DFT results

formula  symmetry  experiment  functional  mean atomic volume [Å³ per atom]
BaCaPdSi3  Fmmm  -  r2SCAN  23.6
U2Co6Al19  C2/m  volume 15.50 Å³/atom (diffraction)  r2SCAN  15.2
Ti$_4$NiSi  P4/mcc  -  r2SCAN  15.2
monoclinic V$_6$C$_5$  C2/m  V6C5 (P3112): volume 9.79 Å³/atom (diffraction)  r2SCAN  9.7
BiTiNbO$_6$  P$\bar{3}$1c  -  r2SCAN  12.9
BaMgAgBi$_2$  I$\bar{4}$m2  -  r²SCAN+rVV10  30.2
AgMnS$_2$  P$\bar{1}$  -  r2SCAN  18.7
La2TiPt4Sn3  P-4m2  -  r2SCAN  22.2
europium disilicide  P6/mmm  volume 21.24 Å³/atom (diffraction)  r2SCAN  20.4
MnTi$_2$Te$_6$  C2/m  -  r²SCAN+rVV10  27.1
La2RuRhP2O2  P-4m2  -  r2SCAN  17.4
Cu$_3$AuZn$_4$  P4/mmm  -  r2SCAN  13.3
ZrRh$_4$Si$_2$  Pnma  -  r2SCAN  14.2
Au$_4$Sn$_3$  I$\bar{4}$3d  -  r2SCAN  21.4
La6Mg23Sb  Fm-3m  volume 26.54 Å³/atom (298 K, diffraction)  r2SCAN  26.5
Li$_3$Ce$_3$NpS$_8$  R$\bar{3}$m  -  r2SCAN  23.9
ReIn2H5  I4mm  -  r²SCAN+rVV10  13.4
Hf$_2$TiPd$_2$Cu$_2$As$_4$  Pm  -  r2SCAN  17.0
LaGd2Mg3CdIn2  Amm2  -  r2SCAN  26.7
Cu4Se3  Fd-3m  -  r2SCAN  18.8
PdCuAu$_{14}$  P4/mmm  -  r2SCAN  17.0
fcc argon  Fm$\bar{3}$m  -  r²SCAN+rVV10  34.8
orthorhombic molybdenum hexafluoride  -  volume 14.84 Å³/atom (diffraction)  r²SCAN+rVV10  13.4
TaVC  P3m1  -  r2SCAN  12.4
Na$_2$Sc$_2$RhO$_6$  C2/m  -  r2SCAN  12.4
Ca$_2$CoNi$_2$As$_3$  Immm  -  r2SCAN  17.2
AcPdI  R$\bar{3}$m  -  r²SCAN+rVV10  34.9
MoFeNi  C2/m  -  r2SCAN  12.5
CoPd$_3$Cu$_2$  P4/mmm  -  r2SCAN  13.3
Ti6In2S  P-62m  -  r2SCAN  17.4
K$_2$Y$_2$HfTe$_6$  C2/m  -  r²SCAN+rVV10  36.1
Ru$_2$GaSn  Fm$\bar{3}$m  -  r2SCAN  15.0